DFT results

Crystal	Space group	System	Method	Remark	Result	observed
B2 ZrRu	Pm-3m	-	PBEsol	-	density of electronic states g(E) within roughly 0.2 eV on either side of the Fermi level 0.310 states/eV per atom	-
Ga6PSb5	P1	neutral Sb vacancy (site 3 of 5), 24-atom cell, from the pure elements	PET-MAD-S 1.6 (machine-learned potential)	-	defect formation enthalpy ΔH_f 3.04 eV	-
ZrBe5	P6/mmm	-	PBE	-	incompressibility 127 GPa	-
wurtzite ZnS(10-10)	-	13.3 Å film	PBEsol	doubtful: it includes the strain energy of another functional's geometry	surface energy σ 0.47 J/m2	-
In3GaSe2S4	P1	-	PBE	-	volume per atom 23.1 Å³ per atom	-
ReVB4	P-6m2	neutral vacancy on the B sublattice (site 1 of 2), 24-atom cell, from the pure elements	MACE-MPA-0 (machine-learned potential)	-	defect formation enthalpy ΔH_f 2.12 eV	-
Si	-	-	PBE	-	volume per atom 20.5 Å³ per atom	volume 20.02 Å³/atom (300 K, diffraction)
GeBiTe2(11-20)	R-3m	6.2 Å film	PBEsol	doubtful	density of electronic states g(E) within roughly 0.2 eV on either side of the Fermi level 0.541 states/eV per atom	-
rock-salt BiSc(001)	Fm-3m	9.0 Å film	PBE	-	density of electronic states g(E) within roughly 0.2 eV on either side of the Fermi level 0.212 states/eV per atom	-
CuCo(001)	P2/m	6.1 Å film	WC	-	total magnetic moment per atom 0.84 μB/atom	-
ZrHfCN	R3m	neutral vacancy on the Hf sublattice, 28-atom cell, from the pure elements	PBE	-	defect formation enthalpy ΔH_f 5.42 eV	-
W4Ta2C3N3	Cm	-	rev-vdW-DF2	-	volume per atom 10.5 Å³ per atom	-